{"formula": "RuIr3", "sg": "No. 221", "xc": "MS2", "density of states N(E) averaged over approximately EF ± 0.2 eV [states/eV per atom]": 0.894}
{"formula": "Hg4Se2STe", "sg": "I-42m", "xc": "PBEsol+D3(BJ)", "remark": "doubtful: it includes the strain energy of another functional's geometry", "heat of formation [eV atom⁻¹]": -0.1}
{"formula": "Y2Pd5Si2", "sg": "P4/mmm", "xc": "r2SCAN", "bulk modulus B [GPa]": 140}
{"formula": "La2Si2O7", "sg": "No. 12", "xc": "r2SCAN", "ρ [g/cc]": 4.587, "mean nearest-neighbour distance [angstrom]": 1.772, "lattice parameter a [angstrom]": 7.262, "lattice constant b [angstrom]": 9.486, "c-axis lattice parameter [angstrom]": 4.772, "angle between the a and c axes of the conventional cell [degrees]": 100.8, "lab value": "La2Si2O7 (monoclinic, P21/c): density 4.85 g/cm³"}
{"formula": "Ba4AsTe2I", "sg": "No. 139", "case": "at the lattice parameters of Ba4SbTe2I", "xc": "PBEsol", "directional harmonic mean hole mass ⟨1/mh*⟩⁻¹ [m0]": 0.472, "arithmetic mean of the Voigt and Reuss shear moduli [GPa]": 15.53, "Hill Young's modulus EH [GPa]": 38.65, "C11 [GPa]": 63.06, "C12 [GPa]": 7.18}
{"formula": "Hg2GeSe4", "sg": "No. 121", "xc": "GW (G₀W₀@r2SCAN)", "theoretical lowest direct bandgap [eV]": 1.452, "median photon energy hν for optical transitions [eV]": 4.691, "lab value": "Hg2GeSe4 (I-4): band gap 1.17 eV (powder, UV-vis diffuse reflectance)"}
{"formula": "Ag2HgGeTe2S2", "sg": "No. 5", "xc": "r2SCAN", "theoretical VBM–CBM gap [eV]": 0.6}
{"formula": "LiSc2BiO6", "sg": "No. 146", "case": "R3 ordering, 75% unlike pairs", "xc": "PBE0", "theoretical VBM–CBM gap [eV]": 4.7}
{"formula": "Cs2UO2Cl4", "sg": "No. 12", "case": "ε_biax = +1.5% in the (001) plane", "xc": "r2SCAN", "longest U bond length in the first coordination shell [angstrom]": 1.780}
{"formula": "Y3Ni2Ag3", "sg": "No. 189", "case": "ε_biax = +2% in the (0001) plane", "xc": "PBEsol", "total energy per atom referenced to zero strain [meV/atom]": 6.542, "half-trace of the in-plane stress tensor (compression negative) [GPa]": 2.403}
{"formula": "Sc2GeTe", "sg": "No. 156", "case": "P3m1 ordering, 25% unlike pairs", "xc": "r2SCAN", "V/N [Å3/atom]": 24}
{"formula": "PbPtN", "sg": "P42/mmc", "xc": "HSE06", "V/N [Å3/atom]": 19}
{"formula": "CoPdAu2In", "sg": "P3m1", "case": "-2% uniaxial strain along [0001]", "xc": "PBEsol", "theoretical VBM–CBM gap [eV]": 0.0}
{"formula": "Cs2Ag3I2Br3", "sg": "C2/m", "xc": "HSE06", "d_avg (Ag site to first-shell neighbours) [angstrom]": 3.035}
{"formula": "Hf3PdSi3", "sg": "No. 12", "xc": "r2SCAN", "V/N [Å3/atom]": 17}
{"formula": "V2GaC", "sg": "No. 166", "xc": "HSE06", "density of states N(E) averaged over approximately EF ± 0.2 eV [states/eV per atom]": 0.426, "average electron speed at the Fermi level [10⁵ m/s]": 4.383}
{"formula": "Ag2CdGeTe3S", "sg": "No. 1", "case": "P1 ordering, 67% unlike pairs", "xc": "TPSSh", "theoretical VBM–CBM gap [eV]": 0.9}
{"formula": "Hf3SiO", "sg": "No. 63", "xc": "r2SCAN", "theoretical VBM–CBM gap [eV]": 0.0}
{"formula": "V2ReS6", "sg": "Cm", "xc": "rev-vdW-DF2", "density of states N(E) averaged over approximately EF ± 0.2 eV [states/eV per atom]": 0.436}
{"formula": "ZrTaV2O6", "sg": "No. 146", "xc": "r2SCAN", "remark": "doubtful: the average over energy may be far from the value at the Fermi level itself, and can even change the other way", "density of states N(E) averaged over approximately EF ± 0.2 eV [states/eV per atom]": 0.220}
{"formula": "CuRuSi2", "sg": "No. 123", "xc": "PET-OMat-S (machine-learned potential)", "V/N [Å3/atom]": 13}
{"formula": "Sr2ZrNi3Sb4", "sg": "P-4m2", "xc": "MACE-MPA-0 (machine-learned potential)", "C11 [GPa]": 103.8, "C12 [GPa]": 53.09, "C13 [GPa]": 54.34, "C33 [GPa]": 109.7, "C44 [GPa]": -6.69}
{"formula": "CH6N3O4Re", "sg": "No. 2", "xc": "rVV10", "theoretical VBM–CBM gap [eV]": 3.2}
{"formula": "CdHg2Zn2Te5", "sg": "No. 160", "xc": "HSE06", "theoretical lowest direct bandgap [eV]": 0.745, "directional harmonic mean hole mass ⟨1/mh*⟩⁻¹ [m0]": 0.165}
{"formula": "Ba3ZnSe4", "sg": "No. 167", "xc": "HSE06", "theoretical lowest direct bandgap [eV]": 2.746, "directional harmonic mean hole mass ⟨1/mh*⟩⁻¹ [m0]": 0.553}
{"formula": "Cs2K3AuO2Te", "sg": "No. 115", "case": "at the lattice parameters of K3Rb2AuO2Te", "xc": "LDA", "theoretical lowest direct bandgap [eV]": 1.195}
{"formula": "LaCuF6", "sg": "No. 148", "xc": "sX-LDA", "magnetic moment [μ_B/atom]": 0.2}
{"formula": "CoRhPtNi", "sg": "Pmmm", "xc": "LDA", "magnetic moment [μ_B/atom]": 0.9}
{"formula": "Fe2Ga2S5", "sg": "No. 164", "xc": "r2SCAN+rVV10", "remark": "not the ground state; doubtful: the cell isn't fully relaxed", "density of states N(E) averaged over approximately EF ± 0.2 eV [states/eV per atom]": 0.591, "spin polarization near the Fermi level [%]": -99.99}
{"formula": "CdMnO3", "sg": "No. 140", "case": "at the lattice parameters of CdTiO3", "xc": "r2SCAN", "mean nearest-neighbour distance [angstrom]": 2.031, "average Mn-site bond length (6 nearest neighbors) [angstrom]": 1.953}
{"formula": "Ca2HfO4", "sg": "No. 139", "xc": "HSE06", "theoretical VBM–CBM gap [eV]": 5.1}
{"formula": "BeSe", "sg": "No. 194", "case": "4 GPa", "xc": "GLLB-SC", "theoretical VBM–CBM gap [eV]": 1.1, "lab value": "BeSe (F-43m) at ambient pressure: band gap 4.0 eV"}